DFT results

SnPtO4 (C2/m), two-dimensional crystal, 3 layers by rVV10 → computed band gap E_g 1.88 eV
CaLa2Zn3 (P4/mmm) by HSE06 → average volume per atom 26.7 Å^3/atom
Be2Si2NAs3 (C2) by PBEsol0 → optical transition energy (median) 6.064 eV
In2HfCl2Br4(110) (C2/m), 11.7 Å film by HISS → IP 7.20 eV
InGeS3, sheet by PBEsol → electron affinity (EA) 4.55 eV
Y6Ga2Al (P-62m), neutral Y vacancy (VY) (11-fold site), 27-atom cell by r²SCAN → density of states within about 0.4 eV of the Fermi energy 1.035 states/eV per atom
Cu2Sn3(0001) (P63/mmc), 12.6 Å film by HSE06 → density of states within about 0.2 eV of the Fermi energy 0.420 states/eV per atom
bismuth tantalate (P-1), Li-for-Bi substitution (LiBi) (site 2 of 2), 1 in 4 by DD-RSH-CAM (remark: doubtful) → computed largest gap near E_F 2.465 eV [observed: undoped BiTaO4 (P-1): band gap = 3.06 eV (powder, UV-vis diffuse reflectance)]
Pb2Sn2SeTe3 (R-3m) by PET-OMat-S (machine-learned potential) → C44 33.73 GPa, isotropic Poisson ratio (VRH) 0.287, longitudinal sound velocity v_l (polycrystalline) 3.042 km/s, aggregate shear-wave velocity V_S 1.662 km/s, Θ_D (elastic) 172.4 K
Mo2CSi (P-6m2), (11-20) surface, 4.4 Å film by r2SCAN+SOC → density of states within about 0.2 eV of the Fermi energy 0.666 states/eV per atom
Ti3Co4Cu (R-3m) by optB88-vdW → density of states within about 0.4 eV of the Fermi energy 0.805 states/eV per atom
Ti2NiAl3 (P63/mmc), (10-10) surface, 8.8 Å film by HSE06 → computed band gap E_g 0.00 eV